DFT results

At the r2SCAN level, an ultrathin sheet of Sb2Te3 (biaxial in-plane strain ε = -2%) shows an ionization potential of 4.88 eV.

At the PBE level, ordered ZnS0.4Se0.2Te0.4 (Imm2, orthorhombic) shows a volume of 24.4 Å³ per atom.

At the HSE06@PBE level, zinc-blende GaN (F-43m) shows a calculated band gap of 3.03 eV. In experiments on GaN (F-43m), the band gap is 3.3 eV (cubic).

At the PBEsol level, ordered Hf0.5Ti0.5O2 (R-3m, rhombohedral) shows a mean electron mass of 0.96 electron masses.

According to PBEsol, YAu2Cd (Fm-3m, cubic) (using the YAu2In cell parameters) has a lowest optical phonon at the zone centre (negative if imaginary) of 64.85 cm⁻¹.

At the GW (G0W0@LDA) level, Sr3SiSe (P3m1, trigonal) (external pressure of 4 GPa) shows a calculated band gap of 1.08 eV.

According to PBEsol, HfNb2CN2 (P3m1, trigonal) has a density of states within about 0.2 eV of the Fermi level of 0.410 states/eV per atom.

At the vdW-DF-cx level, w-BN (P63mc) shows an energy of formation of -1.38 eV per atom. Experiment gives BN (P63mc) a formation enthalpy of -262 kJ/mol (w-BN (wurtzitic), 298 K, derived from measured w-BN to h-BN transformation enthalpy, differential scanning calorimetry).

According to PET-OMAD-S (machine-learned potential), Li2ScTaSe4 (P2/m, monoclinic) has a volume of 18.7 Å³ per atom.

At the r2SCAN level, In2S (Pn-3m, cubic) shows a density of states within about 0.2 eV of the Fermi level of 0.938 states/eV per atom.

At the PBEsol level, HfSn3O8 (P2/m, monoclinic) (-1.2% isotropic strain within the (001) plane) shows a lattice constant a of 4.733 Å, a lattice constant b of 3.167 Å, a lattice constant c of 9.730 Å, a density of 7.543 g/cm³, a mean distance to the nearest neighbour of 2.062 Å and a shortest distance from Hf to its first shell of neighbours of 2.061 Å.

According to r2SCAN+rVV10, TaNbN2 (P3m1) (at 5 GPa) has a density of states within about 0.4 eV of the Fermi level of 0.264 states/eV per atom.

At the PBE+SOC level, NbSiC2 (P-4m2) shows a density of states within about 0.2 eV of the Fermi level of 0.656 states/eV per atom and a mean Fermi velocity of 3.329 10⁵ m/s.

According to rev-vdW-DF2, ordered GeS0.25Se0.5Te0.25 (Pm, monoclinic) has a volume of 24.1 Å³ per atom.

According to rev-vdW-DF2, SnMoSe4 (P2/m, monoclinic) has a volume of 23.5 Å³ per atom.

At the RPBE level, 3C-SiC (F-43m, cubic) ([001] axis strained uniaxially by +1.2%) shows a calculated smallest direct gap of 4.492 eV. Experimentally, unstrained SiC (3C, F-43m) has a smallest direct gap of 6.0 eV (298 K).

At the r2SCAN level, Nb5MoC3B3 (P3m1) (at 7.5 GPa) shows a lattice constant a of 3.234 Å, a lattice constant c of 14.93 Å, a density of 7.724 g/cm³, a mean distance to the nearest neighbour of 2.192 Å, a longest distance from B to its first shell of neighbours of 2.625 Å and a change in volume of -2.588 %.

According to PBEsol, NdPd2Si2 (I4/mmm, tetragonal) (ε_biax = +2.4% in the (001) plane, all other strains zero) has a mean distance to the nearest neighbour of 2.608 Å, a shortest distance from Nd to its first shell of neighbours of 3.231 Å and a longest distance from Nd to its first shell of neighbours of 3.285 Å.

At the AM05 level, WGeSi (Amm2) shows a volume of 14.0 Å³ per atom.

At the PET-MAD-S 1.6 (machine-learned potential) level, NbTa5IrPt (Pmm2, orthorhombic) (+1% isotropic strain within the (100) plane) shows an energy relative to the unstrained cell of 3.565 meV/atom and a mean in-plane stress, positive in tension of 3.397 GPa.

According to rev-vdW-DF2, a sheet of CaH4ZnO4 (+0.5% biaxial strain in its plane) has a calculated smallest direct gap of 3.420 eV.

According to MACE-MPA-0 (machine-learned potential), VNiSi (F-43m, cubic) has an energy of formation of -0.33 eV per atom.

At the Stillinger-Weber (force field) level, ordered Cd0.5Zn0.5S0.75Se0.25 (P3m1, trigonal) ([1-100] axis strained uniaxially by +3.6%) shows a volume of 23.2 Å³ per atom.

At the PET-MAD-S 1.6+D3(BJ) (machine-learned potential) level, Cd2STe (P3m1) shows a lowest optical phonon at the zone centre (negative if imaginary) of 34.83 cm⁻¹.

At the r2SCAN level, B2 RuAl (Pm-3m) shows a density of states within about 0.2 eV of the Fermi level of 0.746 states/eV per atom, a mean Fermi velocity of 5.870 10⁵ m/s, a Drude plasma energy (mean over directions) of 8.041 eV and a resistivity times mean free path, ρλ (mean over directions) of 5.541 10⁻¹⁶ Ω m².

According to EAM (force field), FePtPd (P3m1, trigonal) (remark: not the ground state; without LO-TO splitting) has a top optical phonon of 239 cm⁻¹.

At the rev-vdW-DF2 level, InScAsCl (R3m, rhombohedral) (external pressure of 2 GPa) shows a hole mass (harmonic mean over directions) of 1.132 m_e.

At the rigid-ion Morse (force field) level, TiO2 (P3_221, trigonal) shows a volume of 19.2 Å³ per atom. In the lab, TiO2 (P42/mnm) shows a volume of 10.39 Å³/atom (300 K, diffraction).

According to PBEsol, ordered Sn1.5Ge1.5N4 (R-3m, rhombohedral) has a mean electron mass of 0.13 electron masses.

At the BLYP level, ZrVF6 (I4/mmm, tetragonal) (remark: doubtful: it includes the strain energy of another functional's geometry) shows an energy of formation of -3.49 eV per atom.

At the PET-OMat-S (machine-learned potential) level, NiCu2Al5 (Pmm2, orthorhombic) (remark: without LO-TO splitting) shows a top optical phonon of 353 cm⁻¹.

According to PBE, Mg7Hf (Fm-3m, cubic) has a density of states within about 0.2 eV of the Fermi level of 0.894 states/eV per atom.